First-principles data

DFT (r2SCAN) run on ZnRh6Ni [C2/m] finished: stiffness matrix element C44 = 151 GPa, stiffness matrix element C55 = 104 GPa, stiffness matrix element C66 = 150 GPa, stiffness matrix element C15 = -30.6 GPa, stiffness matrix element C25 = -3.1 GPa, stiffness matrix element C35 = 34.9 GPa
DFT (r2SCAN) run on YbNi2Si2 [I4/mmm] finished: PDOS(E_F) of ytterbium 5d orbitals per eV per atom of Yb = 0.59, PDOS(E_F) of ytterbium 4f orbitals per eV per atom of Yb = 2.44, PDOS(E_F) of nickel 3d orbitals per eV per atom of Ni = 0.73, PDOS(E_F) of silicon 3p orbitals per eV per atom of Si = 0.39
DFT (r2SCAN) run on TmK3F6 [P21/c] finished: CBM effective mass = 0.58 m_e
DFT (r2SCAN) run on Ni3Ca2Sr2C5 [C2/m] finished: C–C nearest-neighbor distance = 1.29 Å, nearest-neighbour Ni–C distance = 1.80 Å, nearest-neighbour Ca–C distance = 2.57 Å, nearest-neighbour Sr–C distance = 2.72 Å
r2SCAN+rVV10 run on AgTiTe3 [P21/m] finished: colour parameter L* = 69, CIE a* = 6, CIELAB yellow-blue coordinate b* = 8, CIELAB chroma C* = 10
DFT (r2SCAN) run on Rb2PdH4 [P42/mnm] finished: formation energy = -0.34 eV per atom
DFT (r2SCAN) run on PtNi5Mn2 [Pbam] finished: on-site magnetic moment m_Mn = 3.62 μB, on-site magnetic moment m_Pt = 0.26 μB
DFT (r2SCAN) run on Sr2NF (strontium nitride fluoride) [Fd-3m] finished: G-modulus = 39.1 GPa, Young modulus = 97.0 GPa, Poisson's ratio = 0.24, crystallographic density D_x = 4.59 g/cm³, modulus of hydrostatic compression = 62.1 GPa, A^U = 0.02
DFT (r2SCAN) run on ZrV2O7 [Pa-3] finished: slope of E_g versus pressure = 24.9 meV/GPa, calculated change in band gap per unit volumetric strain = -1.91 eV, calculated hydrostatic deformation potential of the lowest direct gap (dE/d ln V) = -1.53 eV, modulus of hydrostatic compression = 76.6 GPa [measured: bulk modulus = 17 GPa (high-pressure synchrotron X-ray powder diffraction)]
r2SCAN+U run on PuScCdO6 [P-31c] finished: size of the spin moment per plutonium atom with spin-orbit interaction included = 1.12 μB, net μ_spin (SOC) = 0.96 μB per formula unit
DFT (r2SCAN) run on Sc4Sr [I4/mmm] finished: electric field gradient V_zz at Sr = -6.89 ×10²¹ V/m², electric field gradient asymmetry η at the strontium nucleus = 0.00, magnitude of the Sr quadrupole coupling constant = 50.8 MHz, highest pure quadrupole resonance frequency of strontium = 8.47 MHz
DFT (r2SCAN) run on W5Nb11 [Pm-3m] finished: imaginary dielectric function ε_2 (interband only) at 0.5 eV = 33, imaginary dielectric function ε_2 (interband only) at 0.75 eV = 17, imaginary dielectric function ε_2 (interband only) at 1 eV = 15, imaginary dielectric function ε_2 (interband only) at 1.25 eV = 17, imaginary dielectric function ε_2 (interband only) at 1.5 eV = 19, imaginary dielectric function ε_2 (interband only) at 2 eV = 20